DFT results

Th-Pa-Co compound Th₂Pa₇Co₆ (R3̄) by r2SCAN -> mean atomic volume 20 Å3/atom
titanium vanadium oxide (TiVO₄) (Cm) by r2SCAN -> mean atomic volume 12 Å3/atom
Au₂C₄Cs₂N₄Pt (C2/m) by r2SCANh -> mean atomic volume 24 Å3/atom
Cs-Pt-Pb compound CsPtPb (F4̄3m) by r2SCAN -> mean atomic volume 40 Å3/atom
lithium praseodymium zinc antimonide (Li₄PrZnSb₃) (R3m) by r2SCAN+rVV10 -> mean atomic volume 23 Å3/atom
cesium chromium fluoride (CsCrF₃) (P3₁21) by r2SCAN+rVV10 -> mean atomic volume 16 Å3/atom
strontium iridium silicide (SrIr₂Si₂) (I4/mmm) by r2SCAN -> mean atomic volume 18 Å3/atom
Cs-Pt-Bi compound Cs₂PtBi₂ (Cmmm) by PBE -> mean atomic volume 42 Å3/atom
tungsten iridium boride (WIr₂B₃) (P6̄m2), ISPIN = 1 by r2SCAN -> mean atomic volume 11 Å3/atom
BLiO₄Si (I4̄) by r2SCAN+D4 -> mean atomic volume 9 Å3/atom; vs observed: volume 9.29 Å³/atom (diffraction)
Cs2MnAuCl6 (I4/mmm) by r2SCAN+U -> mean atomic volume 29 Å3/atom
Ti2CuC (P63/mmc) by r2SCAN -> mean atomic volume 13 Å3/atom
barium thorium arsenide (BaThAs₂) (R3̄m) by r2SCAN+rVV10 -> mean atomic volume 32 Å3/atom
sodium yttrium fluoride (NaY₂F₇) (Cmc2₁) by PBE -> mean atomic volume 14 Å3/atom
lithium iron sulfide (LiFeS₂) (P1) by r2SCAN -> mean atomic volume 20 Å3/atom
Nb-Be-Zn compound Nb₂Be₂Zn (P4/mbm) by r2SCAN -> mean atomic volume 13 Å3/atom
CaLu2Te4 (R-3m) by PBE -> mean atomic volume 35 Å3/atom
KAcSiS4 (Ama2) by HSEsol -> mean atomic volume 25 Å3/atom
CMn₅Si (Cmcm) by r2SCAN -> mean atomic volume 11 Å3/atom; vs observed: CMn5Si (Cmc21): volume 11.16 Å³/atom (diffraction)
Li2Mn(O2)(PO4) (P42/m) by r2SCAN+U -> mean atomic volume 10 Å3/atom
Cu2MnFeS4 (I-42m) by r2SCAN -> mean atomic volume 18 Å3/atom
Na-Pt-Bi compound NaPt₄Bi (F4̄3m) by r2SCAN -> mean atomic volume 18 Å3/atom
sodium cobalt oxide (NaCo₅O₆) (P1) by r2SCAN+U -> mean atomic volume 12 Å3/atom
Li3BN2 (P21/c) by r2SCAN -> mean atomic volume 9 Å3/atom; vs observed: Li3BN2 (P42/mnm): volume 9.45 Å³/atom (diffraction)
SrLaO2Br (Cmmm) by r2SCAN+D3 -> mean atomic volume 22 Å3/atom
Bi₄Se₃Te₃ (R3̄m) by r2SCAN+rVV10 -> mean atomic volume 32 Å3/atom
Au₂GeSe₄Sr (I222) by r2SCAN+rVV10 -> mean atomic volume 26 Å3/atom
F₆MgSi (P312) by r2SCAN -> mean atomic volume 11 Å3/atom
Fe-Al compound Fe₅Al₄ (I4/mmm) by r2SCAN -> mean atomic volume 13 Å3/atom
FLi₃S (P6₃/mmc) by r2SCAN -> mean atomic volume 14 Å3/atom
thallium beryllium tin telluride (Tl₂BeSnTe₄) (I4̄2m) by HSE06 -> mean atomic volume 32 Å3/atom
AlHTe (Fdd2) by r2SCAN -> mean atomic volume 26 Å3/atom